DFT results

monoclinic SrCrO₄ [P2₁/c, monoclinic] was studied in revPBE+D3, where its formation energy per atom equals -2.4 eV atom⁻¹. Experiment gives SrCrO4 (P21/c) a formation enthalpy of -1435 kJ/mol (monoclinic).

Within B3LYP, rock-salt CdO is found to have a length of lattice vector a of 4.763 Å. In the lab, it shows a = 4.695 Å (cubic).

Fe2SiO4 [Pnma] was studied in r2SCAN+D3 (remark: D3 may have made this false), where its length of lattice vector a equals 10.349 Å, its lattice parameter b equals 6.074 Å and its lattice constant c equals 4.841 Å. Measurements on it find a = 10.448, b = 6.076, c = 4.814 Å (77 K, diffraction, on the paper's own axes).

chalcopyrite CuAlSe₂ [I4̄2d, tetragonal] was studied in hybrid DFT (HSE06), where its formation energy per atom equals -0.8 eV atom⁻¹.

crednerite CuMnO₂ was studied in optB88-vdW, where its G_iso equals 41.2 GPa, its E (polycrystalline average) equals 111 GPa, its isotropic Poisson ratio ν equals 0.346, its c11 equals 119 GPa, its c12 equals 59.3 GPa and its c13 equals 85.1 GPa.

ZB GaAs was studied in DFT (r2SCAN), where its atomization energy per atom equals 3.31 eV atom⁻¹. Experimentally, it has a cohesive energy of 3.34 eV per atom (with the zero-point energy taken out).

Within r2SCAN+rVV10, 1T-TiTe₂ [P3̄m1, trigonal] is found to have a computed E_g of 0.0 eV. Measurements on TiTe2 (P-3m1) find a band gap of 0 eV (metallic, no gap).

orthorhombic RbCuZrS₃ [Cmcm, orthorhombic] was studied in r2SCANh, where its formation energy per atom equals -1.5 eV atom⁻¹.